Calculated properties

Ca2AlO3Cl (P4/nmm) / HSE06 / calculated band gap: 5.68 eV
Mg3ZnO4 (Pm-3m) / HSE06 / calculated band gap: 4.21 eV
monoclinic RuAsTe (P2$_1$/c, #14) / DD-r2SCANH with spin-orbit coupling / calculated band gap: 1.35 eV
CaTi5O11 (Pnma) / HSE06 / calculated band gap: 4.17 eV
tetragonal SnHg$_2$SiP$_4$ (I$\bar{4}$2m, #121) / HSE06 / calculated band gap: 0.53 eV
triclinic SnZn$_8$Cd$_7$Se$_8$S$_8$ (P1, #1) / an optimally tuned hybrid with spin-orbit coupling / calculated band gap: 1.65 eV
cubic Sn$_2$Ca$_6$O (Fm$\bar{3}$m, #225) / G0W0 with spin-orbit coupling / calculated band gap: 0.81 eV
orthorhombic TiCeBa$_4$O$_8$ (Cmmm, #65) / HSE06 / calculated band gap: 4.18 eV
delafossite LuAgO2 (R-3m) / HSE06 / calculated band gap: 3.50 eV
triclinic Sn$_8$SrBa$_{15}$Te$_{24}$ (P1, #1) / HSEsol / calculated band gap: 2.12 eV
trigonal Nb$_2$CaBa$_3$O$_9$ (P$\bar{3}$m1, #164) / G0W0 with spin-orbit coupling / calculated band gap: 4.73 eV
cubic Al$_3$InP$_4$ (P$\bar{4}$3m, #215) / evGW0 / calculated band gap: 2.76 eV
monoclinic Sr$_3$MgZr$_4$As$_8$O$_{32}$ (Cm, #8) / r2SCANh / calculated band gap: 4.80 eV
rhombohedral AlGaAsP (R3m, #160) / an optimally tuned hybrid with spin-orbit coupling / calculated band gap: 2.26 eV
tetragonal ZnCN$_2$ (I$\bar{4}$2d, #122) / HSE06 / calculated band gap: 4.94 eV; vs experiment: band gap = 4.32 eV (indirect gap)
orthorhombic perovskite InBiO$_3$ (Pna2$_1$, #33) / DD-r2SCANH with spin-orbit coupling / calculated band gap: 4.36 eV